Computed values

According to HSE06, LiTaSiO5 [C2/c, No. 15] has a computed band gap Eg of 5.5 eV.
According to GW (G0W0@r2SCAN), barium tetrafluoroberyllate [I41/a, No. 88] has a computed band gap Eg of 12.1 eV.
According to PBE, Li2Nb3B4O3 [P-3m1] has a computed band gap Eg of 0.0 eV.
According to HSE06, NaBiO2 [C2/c, No. 15] has a computed band gap Eg of 2.2 eV.
According to HSEsol, aluminum selenide [Cc, No. 9] has a computed band gap Eg of 2.9 eV. Experiment gives it a band gap of 3.1 eV.
At the PBE level, LuAP [P63/mmc, No. 194] shows a computed band gap Eg of 3.4 eV.
According to r2SCAN+rVV10, Rb3TaSe5 [P63/m, No. 176] has a computed band gap Eg of 0.0 eV.
According to DD-r2SCANH with spin-orbit coupling, ordered Rb0.5K1.5O [P-4m2, No. 115] has a computed band gap Eg of 4.4 eV.
At the HSE06 level, HfZr2I6 [P21/m, No. 11] shows a computed band gap Eg of 0.8 eV.
According to HSE06, TlAgI2 [I4/mcm] has a computed band gap Eg of 2.2 eV.
At the r2SCAN+rVV10 level, MnCrS2 [C2/m] shows a computed band gap Eg of 0.1 eV.
According to HSE06, Li5AlS4 [Pm] has a computed band gap Eg of 3.8 eV.
At the HSE06 level, thallium aluminum sulfate [R-3m, No. 166] shows a computed band gap Eg of 5.7 eV.
According to r2SCAN, SrCu2As2 [I4/mmm] has a computed band gap Eg of 0.0 eV. Experimentally, it has a band gap of 0 eV (a metal, no gap).
According to r2SCAN, Hf2ReTc3 [R-3m, No. 166] has a computed band gap Eg of 0.0 eV.
At the HSE06 level, InAl3As4 [I-42m] shows a computed band gap Eg of 2.1 eV.
At the HSEsol level, CsKPdAs2 [Cmcm, No. 63] shows a computed band gap Eg of 1.5 eV.
According to PBE, LiTa3B6 [Amm2, No. 38] has a computed band gap Eg of 0.0 eV.
At the PBE level, TmRh3B [Pm-3m] (remark: 4f levels left out) shows a computed band gap Eg of 0.0 eV.
At the r2SCAN+rVV10 level, CsKSnI6 [P3, No. 143] shows a computed band gap Eg of 0.7 eV.
According to r2SCAN+U, Fe3VO6 [C2/c] has a computed band gap Eg of 0.9 eV.
According to HSE06, LiAlSiI6Br2 [P213, No. 198] has a computed band gap Eg of 3.9 eV.
According to PBE, Cu2NiSnS4 [I-4] has a computed band gap Eg of 0.0 eV. In experiments on Cu2NiSnS4 (phase not stated), the optical gap is 1.35 eV (direct, Cu-rich and Ni-poor film, Tauc plot).
According to r2SCAN+D4, lithium bromide [R-3m, No. 166] has a computed band gap Eg of 5.3 eV. When LiBr (NaCl structure, Fm-3m) is measured, the band gap is 7.95 eV.
According to HSE06, ZnAl2Te4 [I-4] has a computed band gap Eg of 2.4 eV.
According to HSE06, HfNI [R-3m] has a computed band gap Eg of 1.8 eV.
According to HSEsol, MgCuAs [Pnma, No. 62] has a computed band gap Eg of 0.2 eV.
At the PBE level, AuGa2Bi [P-3m1, No. 164] shows a computed band gap Eg of 0.0 eV.
At the HSE06 level, Li2CdSnS4 [Pmn21, No. 31] shows a computed band gap Eg of 3.1 eV. When Li2CdSnS4 (Pmn21) is measured, the band gap is 3.26 eV (orthorhombic).
At the HSE06 level, aluminum telluride [Cc, No. 9] shows a computed band gap Eg of 2.2 eV. Experiment gives Al2Te3 (hexagonal, P63mc) a band gap of 2.3 eV.
At the GW (G0W0@r2SCAN) level, Cd2AuScTe4 [R-3m, No. 166] (start: r²SCAN) shows a computed band gap Eg of 2.0 eV.
According to evGW0, silver perrhenate [I41/a, No. 88] has a computed band gap Eg of 4.5 eV.